[HSE06] Nb4Co4Si3Ge (space group P-43m): calculated E_gap = 1.64 eV
[HSE03] Cs2GeBr6 (space group Fm-3m), (110) surface, 11.3 Å film: electron affinity (EA) = 4.95 eV
[r2SCAN] CsKPdH4 (space group No. 119), V_Pd^×, relative to the pure elements, supercell of 56 atoms: formation enthalpy = 1.96 eV
[mBEEF] YbMgSi (space group No. 62), Ag_Mg, on 1 of 8 sublattice sites: DOS within ~0.4 eV of E_F = 0.227 states/eV per atom
[PET-OMAD-S (machine-learned potential)] Y5CuGa4 (space group P4/mmm): B_0 = 68 GPa
[rev-vdW-DF2] TeP2O6F2 (space group No. 147): volume = 14.4 Å3/atom
[PBEsol] Au2Cu8Ge (space group C2/m): formation energy = 0.03 eV per atom
[GAM] Sc2CoSiGe (010) surface (space group No. 12), 7.9 Å thick: workfunction = 3.81 eV
[PBEsol] Cu2Sb-type MnAlGe (space group No. 129): DOS within ~0.2 eV of E_F = 0.607 states/eV per atom, spin polarization near E_F = -38.16 %, maximum site-projected spin moment = 1.808 Bohr magnetons [measured: ordered moment 1.4 μB (powder, for Mn, neutron diffraction)]
[LDA] NbNi2 (space group Cmcm), (110) surface, 7.7 Å film (remark: doubtful: it includes the strain energy of another functional's geometry): surface energy per unit area = 2.82 J/m^2
[HSE06] Na2PtTe2 (space group No. 36), V_Na^× (8-fold site), supercell size: 30 atoms: calculated largest gap near E_F = 1.308 eV, calculated energy separation between the highest filled and lowest empty states = 0.000 eV
[r2SCAN] Cu3Au5In (space group No. 44): DOS within ~0.4 eV of E_F = 0.301 states/eV per atom, mixing enthalpy with respect to I4/mmm Cu8In and I4/mmm Au8In = -22.77 meV/atom
[PBEsol] Ba3MgO (space group No. 221): Poisson's ratio (Voigt–Reuss–Hill average) = 0.316, polycrystalline P-wave velocity = 3.178 km/s, polycrystalline transverse sound velocity = 1.648 km/s, elastic-constant Debye temperature T_D = 170.8 K
[PBEsol] B-Ta2O5 (001) surface, 5.4 Å thick: VBM depth below vacuum = 7.50 eV
[PBEsol+DMFT] TiTa3Co8 (space group P-4m2), V substituting for Ta (next to 12 Co and 4 Ta), 1 in 6: long-time d-shell moment in the paramagnet (maximum over sites) = 0.958 Bohr magnetons, highest instantaneous on-site magnetic moment of the d electrons = 2.126 Bohr magnetons
[HSE06] BeCdSe2 (110) surface (space group No. 122), 4.0 Å thick: electron affinity (EA) = 3.16 eV